Simulation summary

Measurements on RbTiO(AsO4) (Pna21) find a refractive index of 1.8379 (at 633 nm, middle principal value) and a size of the birefringence of 0.0782 (at 1064 nm). KTP-type RbTiO(AsO₄) was studied in r2SCAN0 (remark: of the electrons alone, at long wavelengths), where its refractive index equals 1.78 and its birefringence equals 0.0787.
Experiment gives LiBr (Fm-3m) a refractive index of 1.784 (at 589 nm, 298 K). Within RPBE, rock-salt LiBr (Fm3̄m, No. 225) (remark: of the electrons alone, at long wavelengths) is found to have a refractive index of 1.80 and a birefringence of 0.000.
Within HSEsol, TlTiO(PO4) (Pna21) (remark: of the electrons alone, at long wavelengths) is found to have a refractive index of 1.99 and a birefringence of 0.0658.
Within r2SCAN+D3, delafossite CuAlO2 (R-3m) (remark: of the electrons alone, at long wavelengths) is found to have a refractive index of 2.30 and a birefringence of 0.367.
Within PBE+D3, LiZnPO4 (Cc) (remark: of the electrons alone, at long wavelengths) is found to have a refractive index of 1.65 and a birefringence of 0.0139.
When ZnTe (F-43m) is measured, the refractive index is 2.719 (at 2000 nm, 293 K, recommended fit to published measurements). zinc-blende ZnTe (on the r2SCAN+rVV10 structure) was studied in r2SCAN+rVV10 with independent particles and HSE06's gap, at 589 nm, where its refractive index equals 3.00 and its birefringence equals 0.000.
Within r2SCAN+U with independent particles and HSE06's gap, at 589 nm, BaMnO3 (P63mc) (on the r2SCAN+U structure) is found to have a refractive index of 2.24 and a birefringence of 0.276.
rhombohedral perovskite PrAlO₃ was studied in HSE06+D3 (remark: of the electrons alone, at long wavelengths), where its refractive index equals 2.03 and its birefringence equals 0.0191.